First-principles data

the AsP (11-20) surface (R3m, No. 160) (9.1 Å film) was studied in DFT-PBEsol, where its electron affinity equals 4.83 eV.
Cs2InAlBr4Cl2 (I4/mmm, No. 139) was studied in DFT-PBE (remark: doubtful: the cell and its end members may not have kept one structure), where its energy of mixing from Cs2InAlBr6 and Cs2InAlCl6 in the Fm-3m structure equals 0.643 meV/atom.
Within MACE-MPA-0 (machine-learned potential), the point defect V_{Si}^{0} in Ge3Si (P3m1, No. 156) (36-atom cell, Ge-rich) is found to have a formation energy of 2.07 eV.
Within r2SCAN+D3(BJ), a two-dimensional structure of brucite (MgH2O2) (1 layer) is found to have a formation energy of -1.87 eV/atom.
Within DFT-PBEsol, FeCoPt6Ni4 (I4/mmm) is found to have a magnetic moment of 0.78 μB/atom.
The point defect V_{Au}^{0} (site 4 of 4) in Au3Ag (R-3m, No. 166) (32-atom cell, Au-rich) was studied in MACE-MPA-0 (machine-learned potential), where its formation energy equals 0.39 eV.
The point defect Ga_{Pb} in TaPbS2 (P63/mmc, No. 194) (12.5% Ga) was studied in r2SCAN+rVV10 (remark: doubtful), where its density of states within about 0.4 eV of the Fermi level equals 0.307 states/eV per atom.
the GaIn2PAs2 (100) surface (I-4m2, No. 119) (4.2 Å film) was studied in DFT-PBE, where its surface energy equals 0.41 J/m2.
Within DFT-PBEsol, CrNb3S6 (P6322, No. 182) is found to have a lattice constant a of 5.711 Å and a lattice constant c of 11.89 Å. When it is measured, a = 5.741, c = 12.101 Å (hexagonal Nb3CoS6 type, powder x-ray diffraction).
Li4SSe (R-3m, No. 166) was studied in DFT-PBE, where its bulk modulus equals 38 GPa.
Within DFT (LDA), the 4H-silicon carbide (10-10) surface (P63mc, No. 186) (5.3 Å film, hydrogen-capped) is found to have an ionization potential of 5.07 eV.
A neutral Ge vacancy (site 1 of 7) in Ge7Si3 (R3m) (40-atom cell, Ge-rich) was studied in DFT-PBE (remark: doubtful), where its formation energy equals 2.35 eV.
B2NP (P3m1, No. 156) was studied in MS2, where its calculated band gap equals 0.84 eV.
Within vdW-DF-cx, the point defect Ge_{B} in CdB2ZrO6 (R-3, No. 148) (1 in 8) is found to have a net spin moment of the cell of 1 μB and a largest spin moment on one atom of 0.406 μB.
Within DFT-r2SCAN, the (110) surface of CsCl-type LiAg (Pm-3m) (8.9 Å film) is found to have a surface energy of 0.68 J/m2.
the θ-Al2Cu (100) surface (9.0 Å film) was studied in EAM (force field), where its surface energy equals 1.31 J/m2.
A neutral Nb vacancy (site 1 of 2) in HfNb2VC4 (R3m) (32-atom cell, from the pure elements) was studied in DFT-PBE, where its formation energy equals 5.11 eV.
A (001) slab of PbBi (about 13 Å thick, with Sn for the outermost Pb) was studied in DFT-PBE, where its work function equals 4.29 eV.
Within DFT (LDA), a sheet of SnCuO2 (P4mm) (3 layers) (remark: doubtful) is found to have a density of states at the Fermi level of 0.279 states/eV per atom.
Within DFT-PBE, Zn3PbSn2As5P (I212121, No. 24) is found to have a density of states within about 0.4 eV of the Fermi level of 0.075 states/eV per atom and an energy of mixing from Zn3PbSn2P6 and Zn3PbSn2As6 in the P-4m2 structure of 1.526 meV/atom.
Within PET-OMat-S+D3(BJ) (machine-learned potential), Ga4AlP2As3 (R3m, No. 160) (remark: without LO-TO splitting) is found to have a highest zone-center phonon of 441 cm-1.
Within B3LYP+D4, InGaAl2N4 (Cm, No. 8) is found to have a calculated widest gap near the Fermi level of 3.449 eV and a calculated gap between filled and empty levels of 3.449 eV.
Within r2SCAN+rVV10, LaLuZr2O7 (Imma, No. 74) is found to have a bulk modulus of 179 GPa.
Within DFT-HSE06, HfVSe4 (C2/m, No. 12) is found to have a largest spin moment on one atom of 1.664 μB.